PBE+D3(BJ) gives a neutral Nb vacancy in NbMoSSe3 (space group P3m1) (24-atom cell) a mean radial displacement of the defect's first coordination shell (positive outward) of -0.008 Å and a largest atomic shift in the host crystal of 0.060 Å.

rev-vdW-DF2 predicts that W2SeTe3 (space group C2/m) has an atomic volume of 24 Å³ per atom.

DFT (PBE) predicts that the (001) surface of B19 WIr (space group Pmma) (19.4 Å film) has an average distance from each atom to its closest neighbor of 2.724 Å, a slab thickness between the outermost nuclei of 17.52 Å and a minimum interatomic distance of 2.700 Å.

DFT (PBE) predicts that a freestanding sheet of Sn3S2Se4 (space group C2/m) (layer count 2) has an electron affinity χ of 5.2 eV.

PET-MAD-S 1.6 (machine-learned potential) predicts that MoWC (space group I-4m2) has an elastic constant C44 of 108.6 GPa, a νH of 0.295, a longitudinal wave speed cL in a polycrystal of 6.112 km s⁻¹, a speed of sound (shear waves, polycrystal) of 3.295 km s⁻¹ and a θD from the mean sound velocity of 472.8 K.

SevenNet-0 (machine-learned potential) gives the (100) surface of HfO2 (space group P42/nmc) (9.0 Å film) a surface formation energy of 1.4 J/m2.

DFT (PBE) predicts that Sn2HfGeO8 (space group Imm2) has a formation energy per atom of -2.1 eV atom⁻¹.

HSE06@PBE predicts that a freestanding sheet of 1T-SnSSe (1 layer thick) (remark: doubtful) has an ionization energy of 6.8 eV.

r2SCAN+D3(BJ) gives tungstenite (WS2) (space group P63/mmc) a unit-cell edge length a of 3.169 Å and a unit-cell edge length c of 12.40 Å. When it is measured, a = 3.15, c = 12.27 Å (2H).

DFT (PBEsol) predicts that GaAlSc4N6 (space group C2/m) has an average high-frequency dielectric constant of 9.446 and a direction-averaged n(0) of 3.074.

r2SCAN meta-GGA predicts that Al6O (space group R-3m) has a unit-cell edge length a of 7.372 Å and a unit-cell edge length c of 19.15 Å.

PBE+D3(BJ) gives a (1 1 0) slab of chalcopyrite AlCuSe2 (7.9-Å-thick slab) an electron affinity χ of 4.0 eV.

DFT (PBEsol) gives a neutral Zn vacancy (site 3 of 3) in Zn5CdO6 (space group R3) (24-atom supercell) a mean radial displacement of the defect's first coordination shell (positive outward) of 0.247 Å and a largest atomic shift in the host crystal of 0.504 Å.

PET-OMat-S (machine-learned potential) gives Nb2Hf3C2N3 (space group Imm2) a θD from the mean sound velocity of 527.1 K.

DFT (PBE) gives a (11-20) slab of ZnHgS2 (space group P3m1) (3.9-Å-thick slab) an electron affinity χ of 3.8 eV.

r2SCAN meta-GGA predicts that the (11-20) surface of L11 PtPd (space group R-3m) (9.8 Å film) has a calculated bandgap energy of 0.0 eV.

PBE+D3(BJ) gives InS (space group R3m) an atomic volume of 26 Å³ per atom. In experiments on InS (Pnnm), the volume is 23.29 Å³/atom (diffraction).

LAK gives NiCoPd (space group P3m1) a net magnetic moment μ of 1.0 μ_B/atom.

MACE-MPA-0 (machine-learned potential) predicts that Ga2Na2SiGe3O12 (space group P1) has a formation energy per atom of -2.1 eV atom⁻¹.

HSE06@PBE gives a freestanding sheet of berndtite (SnS2) (space group P-3m1) (1 layer thick) a calculated bandgap energy of 2.4 eV. Experimentally, SnS2 (P-3m1) has a band gap of 2.27 eV (monolayer).

PET-OMat-S (machine-learned potential) gives a neutral Ge vacancy in SnGe3Si2N8 (space group R3m) (vs. pure elements, 28 atoms/cell) an E_form of 6.7 eV.

DFT (PBEsol) gives AgCuGa2O4 (space group P-6m2) an atomic volume of 11 Å³ per atom.

r2SCAN meta-GGA predicts that a (0 0 1) slab of PbF2 (space group P41212) (8.0-Å-thick slab) has an ionization energy of 6.8 eV.

r2SCAN meta-GGA predicts that a neutral W vacancy in NbWSe2Te2 (space group P-6m2) (24-atom cell, from the pure elements) (remark: doubtful: it includes the strain energy of another functional's geometry) has an E_form of 2.3 eV.